columbite-type MgNb2O6: calculated and measured properties

Formation energy: calculated: HSE06+D3 -2.826 eV/atom; PBEsol -2.797 eV/atom; LDA -3.069 eV/atom; r2SCAN -2.993 eV/atom; PBE+D3 -2.759 eV/atom; HSE06 -2.833 eV/atom; PBE0 -2.855 eV/atom; r²SCAN+D3 -3.008 eV/atom; r²SCAN0 -3.033 eV/atom; B3LYP -3.036 eV/atom; PBE -2.731 eV/atom; MACE-MPA-0 (machine-learned potential) -2.816 eV/atom; BLYP -2.904 eV/atom; SevenNet-0+D3(BJ) (machine-learned potential) -2.698 eV/atom | lab: -2576 kJ/mol, or -2.966 eV/atom (formation enthalpy, powder, DSC heat of reaction of MgO with Nb2O5)
Density: calculated: r2SCAN 4.98 g/cm³; r²SCAN+rVV10 5.02 g/cm³; HSE06 5 g/cm³; HSEsol 5.11 g/cm³; PBE0 5 g/cm³; PBEsol 5.011 g/cm³ | lab: 4.99 g/cm³ (magnocolumbite); 5.04 g/cm³ (columbite)
Band gap: calculated: r²SCAN+D3(BJ) 4.11 eV; r²SCAN+D4 4.12 eV; evGW0 5.86 eV; PBE 3.64 eV; B3LYP 5.49 eV; DD-r²SCANH with spin-orbit coupling 6.14 eV; r²SCAN0 6.41 eV; PBEsol 3.65 eV; r2SCAN 4.11 eV; PBE0 6.07 eV; LDA 3.68 eV; HSE06 5.20 eV; GW (G0W0@r²SCAN) 5.56 eV; revPBE+D3 3.70 eV | lab: 4.2 eV (optical gap, single crystal, 15 K, optical absorption edge)